{"formula": "intermetallic CrNi4", "sg": "I4/m", "xc": "HSE06 hybrid DFT", "bulk modulus B [GPa]": 241}
{"formula": "rock-salt RbH", "sg": "Fm-3m", "xc": "DFT (PBEsol)", "bulk modulus B [GPa]": 12, "expt.": "bulk modulus = 10 GPa (powder, high-pressure X-ray diffraction)"}
{"formula": "intermetallic W5Ru", "sg": "Cmmm", "xc": "PET-OMat-S (machine-learned potential)", "bulk modulus B [GPa]": 281}
{"formula": "intermetallic Pd5In7", "sg": "I4mm", "xc": "SevenNet-l3i5 (machine-learned potential)", "bulk modulus B [GPa]": 87}
{"formula": "intermetallic Mn3Ru", "sg": "Pm-3m", "xc": "DFT (PBEsol)", "remark": "doubtful", "bulk modulus B [GPa]": 314}
{"formula": "intermetallic Sc2MoAl3", "sg": "R-3m", "xc": "DFT (PBEsol)", "bulk modulus B [GPa]": 111}
{"formula": "Ga3InTe4I4", "sg": "P1", "xc": "rVV10", "bulk modulus B [GPa]": 18}
{"formula": "intermetallic CaRuSn", "sg": "P4/nmm", "xc": "HSE06 hybrid DFT", "bulk modulus B [GPa]": 61}
{"formula": "potassium aurate", "sg": "C2/m", "xc": "SevenNet-0+D3(BJ) (machine-learned potential)", "bulk modulus B [GPa]": 47}
{"formula": "Al7P4Sb3", "sg": "R3", "xc": "SevenNet-l3i5 (machine-learned potential)", "bulk modulus B [GPa]": 62}
{"formula": "α-NaFeO2-type HfSrN2", "sg": "R-3m", "xc": "PET-OMAD-S (machine-learned potential)", "bulk modulus B [GPa]": 163}
{"formula": "intermetallic Ag3InAl6", "sg": "P-3m1", "xc": "DFT (PBEsol)", "bulk modulus B [GPa]": 84}
{"formula": "AgAu2Cu2", "sg": "C2/m", "xc": "DFT (PBEsol)", "bulk modulus B [GPa]": 158}
{"formula": "ZnInGaZrN4", "sg": "Pm", "xc": "HSE06 hybrid DFT", "bulk modulus B [GPa]": 152}
{"formula": "intermetallic HfTaWMo", "sg": "Pmmm", "xc": "PET-MAD-S 1.6 (machine-learned potential)", "bulk modulus B [GPa]": 170}
{"formula": "AlSb", "sg": "F-43m", "xc": "AFQMC", "bulk modulus B [GPa]": 62, "expt.": "bulk modulus = 59.2 GPa"}